tetragonal LaTaGe [P4/nmm] | MACE-MPA-0 (machine-learned potential) | volume: 23 Å³/atom
tetragonal ZrTaNbN [P4mm] | r2SCAN meta-GGA | volume: 15 Å³/atom
Ca2Pt2SiGe [P21] | r2SCAN meta-GGA | volume: 22 Å³/atom
orthorhombic Ca$_2$MgPAs [Cmc2$_1$] | HSE06 hybrid DFT | volume: 25 Å³/atom
hexagonal Sc$_3$Ru$_3$BP$_2$ [P$\bar{6}$2m] | r2SCAN meta-GGA | volume: 14 Å³/atom
monoclinic calcium nitride [C2/m] | r2SCAN meta-GGA | volume: 17 Å³/atom
trigonal V$_3$Mo$_2$Cr$_4$ [P$\bar{3}$m1] | DFT (PBEsol) | volume: 13 Å³/atom
monoclinic In$_2$Al$_2$Se$_3$Te [Pm] | HSE06+D3(BJ) | volume: 27 Å³/atom
K3Ag3As2 [R-3m] | TM | volume: 27 Å³/atom; vs measured: volume 27.64 Å³/atom (diffraction)
CePd2Al8 [C2/m, No. 12] | PET-OMat-S (machine-learned potential) | volume: 18 Å³/atom
gamma-MoC [P-6m2] | DFT (PBEsol) | volume: 10 Å³/atom
orthorhombic Nb$_2$B$_3$ [Cmcm] | PET-OMat-S (machine-learned potential) | volume: 10 Å³/atom
tetragonal Cu$_8$P [I4/mmm] | r2SCAN+D3(BJ) | volume: 11 Å³/atom
Al4PAs2Sb [I-4] | r2SCAN meta-GGA | volume: 24 Å³/atom
monoclinic Cd$_2$Al$_8$As$_7$PS$_2$ [Pm] | PET-OMAD-S (machine-learned potential) | volume: 23 Å³/atom
orthorhombic BST50 [Imm2] | PET-MAD-S 1.6 (machine-learned potential) | volume: 12 Å³/atom